DFT results

Task: estimate the hybrid DFT (HSE06) result for MgCdHg3S5 [No. 160].
Answer: theoretical lowest direct bandgap 1.130 eV

Task: estimate the DFT (r2SCAN) result for LuSc3O6 [No. 148].
Answer: theoretical lowest direct bandgap 4.513 eV

Q: What does DFT (PBEsol) give for BaSbO3 [No. 148]?
A: The effective mass of electrons is 0.29 m_0.

Task: estimate the PET-MAD-S 1.6 (machine-learned potential) result for NaCaBN2 [No. 119].
Answer: elastic stiffness c44 1.29 GPa and Poisson's ratio (Voigt–Reuss–Hill average) 0.424

Q: What does DFT (r2SCAN) give for Ag2CrInO4 [No. 12] (remark: not the ground state)?
A: The theoretical electronic band gap is 1.03 eV.

Task: estimate the CHGNet 0.3.0 (machine-learned potential) result for Ti5Ru [Cmmm] (remark: doubtful: it relaxed to a cell whose proportions differ from the given one's by over 8%; without LO-TO splitting).
Answer: maximum zone-center phonon frequency (no LO-TO splitting) 202 cm^-1

Q: What does DFT (PBEsol) give for LuCo3B2 [P6/mmm]?
A: The volume is 10.3 Å³/atom.
In experiments on it, the volume is 10.77 Å³/atom (diffraction).

Task: estimate the DFT (PBEsol) result for Nb3In [Cmmm].
Answer: electrical resistivity at 300 K 26.4 μΩ-cm

Q: What does DFT (r2SCAN) give for ZnCu [No. 187]?
A: The ab-plane ρ × λ is 7.279 10⁻¹⁶ Ω m² and the ρλ along the c-axis is 7.710 10⁻¹⁶ Ω m².

Task: estimate the DFT (r2SCAN) result for RbPtO6Cl [P312].
Answer: theoretical electronic band gap 2.17 eV

Task: estimate the SCAN result for NbPtAl2 [No. 123] (remark: doubtful: it relaxed to a cell whose proportions differ from the given one's by over 8%).
Answer: D(E) averaged from about 0.2 eV below to about 0.2 eV above EF 0.410 states/eV per atom and average Fermi velocity 5.618 10⁵ m/s

Task: estimate the DFT (r2SCAN) result for WNi2 [Immm] (+1% biaxial strain in the (001) plane).
Answer: theoretical electronic band gap 0.00 eV

Task: estimate the hybrid DFT (HSE06) result for NaLiZrSe3 [No. 12] (-1.6% biaxial strain in the (001) plane).
Answer: lattice constant a 6.750 angstrom, unit-cell parameter b 11.49 angstrom, lattice parameter c 7.115 angstrom, crystallographic density Dx 4.524 g/cm^3, avg. NN distance rNN 2.724 angstrom and minimum first-shell distance around Se 2.675 angstrom

Task: estimate the GLLB-SC result for barium aluminum niobate [No. 225] (-1.2% uniaxial strain along [111]).
Answer: theoretical lowest direct bandgap 5.332 eV

Task: estimate the PET-OMAD-S (machine-learned potential) result for BeCdSn2Bi4 [No. 82].
Answer: volume 33.6 Å³/atom

Q: What does DFT (r2SCAN) give for PtCu3 [Pm-3m] (-1.2% biaxial strain in the (001) plane)?
A: The D(E) averaged from about 0.2 eV below to about 0.2 eV above EF is 0.432 states/eV per atom, the energy relative to the unstrained structure is 1.843 meV atom⁻¹ and the average in-plane normal stress (+ tensile, − compressive) is -2.181 GPa.